DFT results

hexagonal Co3Nb [P63mc] by DFT-r2SCAN → volume 12.6 Å³/atom
orthorhombic LiClO4 [Pnma] by r2SCAN+D3 → volume 11.5 Å³/atom; vs measured: volume = 11.91 Å³/atom (173 K, diffraction)
1T-PtS2 [P-3m1] by revPBE (remark: it relaxed far from the starting structure) → volume 30.5 Å³/atom; vs measured: volume = 18.26 Å³/atom (diffraction)
α-quartz GeO2 [P3121] by DFT-r2SCAN → volume 13.6 Å³/atom; vs measured: volume = 13.54 Å³/atom (298 K, diffraction)
cubic Rb2TeI6 [Fm-3m] by revPBE+D3 → volume 43.4 Å³/atom
A15 Zr3Au [Pm-3n] by B3LYP → volume 21.5 Å³/atom; vs measured: volume = 20.64 Å³/atom (diffraction)
cubic Ga4Mn [Im-3m] by vdW-DF2 → volume 19.6 Å³/atom
stage-1 RbC8 by r2SCAN+D4 → volume 13.2 Å³/atom
orthorhombic HgBaS2 [Pmc21] by r2SCAN+D3 → volume 27.8 Å³/atom; vs measured: volume = 27.86 Å³/atom (296 K, diffraction)
wolframite-type MoMnO4 [P2/c] by r2SCAN+rVV10 → volume 11.0 Å³/atom; vs measured: MoMnO4 (C2/m): volume = 14.23 Å³/atom (diffraction)
L12 FeNi3 [Pm-3m] by rev-vdW-DF2 → volume 10.9 Å³/atom; vs measured: volume = 11.14 Å³/atom (diffraction)
orthorhombic Au3Hf [Pmmn] by PET-OMat (a learned potential that was trained on PBE), at its own relaxed structure and not DFT's → volume 18.3 Å³/atom
monoclinic In3AgK2Se6 [C2/c] by DFT-PBEsol → volume 29.8 Å³/atom; vs measured: volume = 29.69 Å³/atom (293 K, diffraction)
magnesite (MgCO3) [R-3c] by vdW-DF3-opt2 → volume 9.3 Å³/atom; vs measured: volume = 9.30 Å³/atom (diffraction)
α-W2LuKO8 by AM05 → volume 13.0 Å³/atom; vs measured: volume = 12.85 Å³/atom (293 K, diffraction)
orthorhombic CrOCl [Pmmn] by optB88-vdW → volume 15.9 Å³/atom
monoclinic InSb2S4Cl [C2/m] by revPBE+D3 → volume 23.2 Å³/atom; vs measured: volume = 24.32 Å³/atom (293 K, diffraction)
triclinic Mo2Ag2O7 by RPBE (remark: it relaxed far from the starting structure) → volume 25.0 Å³/atom; vs measured: volume = 13.36 Å³/atom (diffraction)
monoclinic Nb3CuO8 [P21/c] by revTPSS → volume 11.6 Å³/atom; vs measured: volume = 11.67 Å³/atom (diffraction)
tetragonal In2HgSe4 [I-4] by r2SCAN+D4 → volume 28.9 Å³/atom; vs measured: volume = 28.00 Å³/atom (diffraction)
K3NaSn3Se8 [P4/nbm] by DFT-PBE → volume 32.5 Å³/atom
L21 TiRu2Si by PBE+D3 → volume 13.1 Å³/atom
zinc-blende HgSe [F-43m] by DFT-HSE06 → volume 29.4 Å³/atom; vs measured: volume = 27.98 Å³/atom (diffraction)
Cr2GeC MAX phase [P63/mmc] by r2SCAN0 → volume 12.4 Å³/atom